Crystal  Space group  System  Method  Remark  Result  experiment
HfZr<sub>2</sub>N<sub>3</sub>  P-3m1  -  GGA-PBEsol  -  lattice constant a 3.205 angstrom; lattice parameter c 7.868 angstrom; crystallographic density D<sub>x</sub> 9.559 g cm⁻³; average nearest-neighbour interatomic distance 2.254 angstrom  -
B2 RuSi  -  -  SCAN  without LO-TO splitting  top zone-centre optical mode 263 cm⁻¹  -
TiTaRu2  P-6m2  -  GGA-PBEsol  -  DOS within ~0.2 eV of E<sub>F</sub> 0.924 states/eV per atom; average Fermi velocity 3.587 10⁵ m/s; direction-averaged Drude plasma frequency 5.202 eV; free-carrier plasma energy in the ab plane 5.886 eV; bare c-axis plasma frequency ω<sub>p</sub>,c 3.448 eV; orientation-averaged ρλ product 8.277 10⁻¹⁶ Ω m²  -
PdPtGe  I-4m2  -  r²SCAN  -  DOS within ~0.2 eV of E<sub>F</sub> 0.272 states/eV per atom; average Fermi velocity 10.01 10⁵ m/s; arithmetic mean of the Voigt and Reuss shear moduli 43.42 GPa; VRH-averaged elastic modulus E 120.3 GPa; elastic tensor component C<sub>11</sub> 219.7 GPa; elastic tensor component C<sub>12</sub> 169.3 GPa  -
Al<sub>3</sub>P<sub>2</sub>Sb  Imm2  -  PET-MAD-S 1.6 (machine-learned potential)  -  isotropic average of the lattice thermal conductivity tensor at room temperature 31.22 W/m-K; κ<sub>l</sub>,avg (300 K, no isotope scattering) 31.57 W/m-K  -
cubic perovskite CsCaBr<sub>3</sub>  -  -  GGA-PBEsol  -  VRH Poisson's ratio 0.274; polycrystalline longitudinal sound velocity 3.163 km s⁻¹; transverse wave speed c<sub>T</sub> in a polycrystalline solid 1.766 km s⁻¹; Debye temperature derived from elastic moduli 177.5 K  -
B2 AuY  Pm-3m  -  GGA-PBEsol  -  DOS within ~0.2 eV of E<sub>F</sub> 0.607 states/eV per atom; average Fermi velocity 6.030 10⁵ m/s; direction-averaged Drude plasma frequency 5.366 eV; orientation-averaged ρλ product 11.90 10⁻¹⁶ Ω m²  -
Ba<sub>2</sub>PI  R-3m  -  HSE06@PBE  -  computed energy band gap 1.89 eV  -
rock-salt MgSe  Fm-3m  -  revPBE+D3(BJ)  -  hole effective mass m<sub>h</sub>* harmonically averaged over directions 0.363 mₑ  -
TaSiC<sub>2</sub>  R-3m  -  PET-MAD-S 1.6 (machine-learned potential)  -  ΔH<sub>f</sub> 0.15 eV atom⁻¹  -
TiNbC<sub>2</sub>  I4<sub>1</sub>/amd  -  r²SCAN  -  ΔH<sub>f</sub> -0.91 eV atom⁻¹  -
NbRuCo<sub>2</sub>  P4/mmm  -  r²SCAN  without LO-TO splitting  top zone-centre optical mode 237 cm⁻¹  -
HfSiC<sub>2</sub>  P-4m2  -  r²SCAN  doubtful  ΔH<sub>f</sub> -0.14 eV atom⁻¹  -
Ti<sub>2</sub>InC  P6<sub>3</sub>/mmc  -  r²SCAN  -  cell volume per atom 15.0 Å^3/atom  -
LiBeP  P4/nmm  -  rSCAN  -  cell volume per atom 13.1 Å^3/atom  volume 13.15 Å³/atom (diffraction)
AgPb  P4/mmm  -  GGA-PBEsol  -  crystallographic density D<sub>x</sub> 11.44 g cm⁻³; average nearest-neighbour interatomic distance 3.104 angstrom; average distance d<sub>avg</sub> from Pb to the 12 nearest atoms 3.222 angstrom; average distance d<sub>avg</sub> from Ag to the 12 nearest atoms 3.222 angstrom  -
wurtzite AlN  P6<sub>3</sub>mc  (0001) in-plane biaxial strain of -2.25%  GGA-PBEsol  -  lattice constant a 3.044 angstrom; lattice parameter c 5.048 angstrom; crystallographic density D<sub>x</sub> 3.362 g cm⁻³; average nearest-neighbour interatomic distance 1.866 angstrom; shortest Al nearest-neighbour distance 1.866 angstrom; maximum first-shell bond length around aluminum 1.895 angstrom  unstrained AlN (hexagonal, P63mc): a = 3.11, c = 4.979 Å, density 3.26 g/cm³ (theoretical)
TaNb<sub>2</sub>C<sub>3</sub>  P-3m1  -  GGA-PBEsol  -  bulk modulus K 328 GPa  -
ZrSiS  P4/nmm  -  GGA-PBEsol  -  elastic tensor component C<sub>44</sub> 90.07 GPa; VRH Poisson's ratio 0.223; polycrystalline longitudinal sound velocity 7.287 km s⁻¹; transverse wave speed c<sub>T</sub> in a polycrystalline solid 4.352 km s⁻¹; Debye temperature derived from elastic moduli 562.3 K  -
chalcopyrite AgAlTe<sub>2</sub>  -  -  GGA-PBEsol  -  ΔH<sub>f</sub> -0.30 eV atom⁻¹  -
tetragonal ZrO<sub>2</sub>  -  (001) in-plane biaxial strain of +3%  rigid-ion Morse (force field)  doubtful  E<sub>strain</sub> 43.24 meV/atom; ⟨σ<sub>∥</sub>⟩ (tension positive) 19.85 GPa  -
rock-salt LuS  Fm-3m  -  GGA-PBE  -  bulk modulus K 105 GPa  -
B1 CaS  -  -  GGA-PBEsol  -  hole effective mass m<sub>h</sub>* harmonically averaged over directions 0.473 mₑ; arithmetic mean of the Voigt and Reuss shear moduli 41.91 GPa; VRH-averaged elastic modulus E 102.5 GPa; elastic tensor component C<sub>11</sub> 138.9 GPa; elastic tensor component C<sub>12</sub> 23.00 GPa  -
hexagonal close-packed Zn  -  -  GGA-PBEsol  -  lattice constant a 2.609 angstrom; lattice parameter c 4.797 angstrom; crystallographic density D<sub>x</sub> 7.675 g cm⁻³; average nearest-neighbour interatomic distance 2.609 angstrom; shortest Zn nearest-neighbour distance 2.609 angstrom; maximum first-shell bond length around zinc 2.833 angstrom  a = 2.65, c = 4.93 Å (hcp), density 7.13 g/cm³ (at STP)